Computed values

[DFT-LDA] tin sulfide SnS2, two-dimensional (2D) nanosheet, two monolayers stacked with a 180° twist, sulfur above sulfur: conduction band minimum below the vacuum level = 5.51 eV
[PET-MAD-S 1.6 (machine-learned potential)] AlGaNP (space group Pm), (3,3) superlattice: cell volume per atom = 15.2 Å³/atom
[GGA-PBEsol] NiAs-type NiBi: heat of formation = -0.05 eV atom⁻¹ [lab value: formation enthalpy = -1.85 kcal/mol (298 K)]
[PET-OMat-S (machine-learned potential)] silver yttrium indium telluride Ag2YInTe4 (space group P222_1), (2,2) superlattice: compression modulus = 35 GPa
[r²SCAN] PtSSe, sheet, two layers, parallel, S over Pt (remark: doubtful): conduction band minimum below the vacuum level = 4.24 eV
[r²SCAN] potassium silver phosphide K2AgP (space group Cmcm): volumetric mass density = 3.206 g/cm³, average nearest-neighbor distance ⟨d_NN⟩ = 2.894 Å, unit-cell parameter a = 9.823 Å, b-axis lattice constant = 7.712 Å, c = 5.936 Å, mean P–neighbor distance (2 nearest neighbors) = 2.443 Å [lab value: a = 9.813, b = 7.694, c = 5.964 Å (diffraction, on the paper's own axes)]
[MACE-MPA-0 (machine-learned potential)] HfSn3Se4S4 (space group R-3m), (2,2) superlattice: VRH shear modulus G = 19.21 GPa, E_VRH = 47.76 GPa, elastic stiffness constant C11 = 61.96 GPa, elastic stiffness constant C12 = 18.99 GPa, elastic stiffness constant C13 = 13.25 GPa, elastic stiffness constant C33 = 64.12 GPa
[RPBE] Ge2SbBiSe5, two-dimensional (2D) nanosheet, bilayer, 180° twist, Se above subsurface Se (remark: doubtful): conduction band minimum below the vacuum level = 4.26 eV
[r²SCAN] H2Cd2O2BrCl (space group P3m1), (1,1) superlattice (remark: doubtful: it includes the strain energy of another functional's geometry): heat of formation = -1.22 eV atom⁻¹
[PBE+D3(BJ)] BiSbTe3, two-dimensional (2D) nanosheet, 2L, parallel orientation, Te eclipsing Te (remark: doubtful): conduction band minimum below the vacuum level = 4.30 eV
[HSE] cadmium bromide CdBr2, two-dimensional (2D) nanosheet: theoretical lowest direct band-gap energy E_dir = 4.515 eV
[PBE+D2] niobium sulfide NbS2, two-dimensional (2D) nanosheet, untwisted bilayer, S over a subsurface S site of the other layer: theoretical band gap = 0.00 eV
[r²SCAN] siderite (FeCO3): net spin moment = 0.80 μB/atom
[PET-MAD-S 1.6 (machine-learned potential)] titanium aluminum indium nitride Ti4AlInN2 (space group P-6m2), (1,1) superlattice: elastic-constant Debye temperature T_D = 601.0 K
[PET-OMat-S (machine-learned potential)] In4Ga2Sb3As3 (space group Pmn2_1), (2,2) superlattice: cell volume per atom = 30.8 Å³/atom
[SevenNet-0 (machine-learned potential)] Al2AsP (space group R3m), (2,2) superlattice: compression modulus = 79 GPa
[HSE] molybdenum selenide MoSe2, two-dimensional (2D) nanosheet, bilayer, one layer rotated by 180°, Se at the hollow site: theoretical band gap = 1.74 eV
[r2SCAN+D3(BJ)] InGaSSe, two-dimensional (2D) nanosheet, bilayer, one layer rotated by 180°, Se at the hollow site (remark: doubtful): conduction band minimum below the vacuum level = 4.49 eV
[HSE] copper gallium oxide CuGaO2 (space group P3m1): theoretical band gap = 0.00 eV [lab value: CuGaO2 (delafossite): optical gap = 3.6 eV (direct absorption edge)]
[GGA-PBEsol] silver tantalum niobium oxide Ag2TaNbO6 (space group R32), (2,2) superlattice: effective mass of electrons = 0.45 m_0
[GGA-PBE] Zn4SeSTe2 (space group P3m1), 1 + 1 superlattice: directionally averaged hole effective mass (harmonic mean) = 0.217 m_0, VRH shear modulus G = 24.57 GPa, E_VRH = 63.54 GPa, elastic stiffness constant C11 = 84.93 GPa, elastic stiffness constant C12 = 36.82 GPa, elastic stiffness constant C13 = 28.42 GPa
[HSE06@PBE] Ga2TeSe, two-dimensional (2D) nanosheet, parallel bilayer, Te-on-Se stacking: theoretical lowest direct band-gap energy E_dir = 1.601 eV
[r²SCAN] lanthanum gallium oxide LaGaO3 (space group Pm-3m): effective mass of electrons = 0.58 m_0
[GGA-PBE] In2AlGaN2As2 (space group Pmm2), (1,1) superlattice: cell volume per atom = 19.1 Å³/atom